[DFT-HSE06] chalcopyrite magnesium silicon diphosphide, at 0.5 GPa: computed smallest direct gap = 1.992 eV [experiment: MgSiP2 (I-42d) at ambient pressure: band gap 2.2 eV]
[DFT-PBEsol] cesium hexafluorobromate(V) (CsBrF6) (R-3m, #166): computed smallest direct gap = 4.002 eV
[r2SCAN0] 8H-carborundum (P63mc, #186), +1.5% uniaxial strain along [1-100]: computed smallest direct gap = 4.776 eV [experiment: unstrained SiC (3C, F-43m): smallest direct gap 6.0 eV (298 K)]
[GW (G0W0@r2SCAN)] aluminium monoxycarbide (Al2CO) (R-3m, #166), +2.25% biaxial strain in the (10-10) plane, other dimensions held: computed smallest direct gap = 1.855 eV
[HSEsol] cubic scandium(III) nitride, +1.5% uniaxial strain along [111]: computed smallest direct gap = 1.827 eV, energy relative to the unstrained cell = 3.365 meV/atom, uniaxial stress, positive in tension = 6.686 GPa [experiment: unstrained ScN (rock-salt, Fm-3m): smallest direct gap 2.1 eV]
[DFT-PBEsol] Ga2Al2SbAs3 (Pmm2, #25): computed smallest direct gap = 0.549 eV
[DFT-HSE06] ordered CdS0.8Te0.2 (R3m, #160): computed smallest direct gap = 0.686 eV [experiment: CdS0.8Te0.2 (alloy, wurtzite, P63mc): optical gap 2.0 eV (film, direct allowed transition, optical transmission)]
[DFT-HSE06] SrZn2O3 (Immm): computed smallest direct gap = 3.601 eV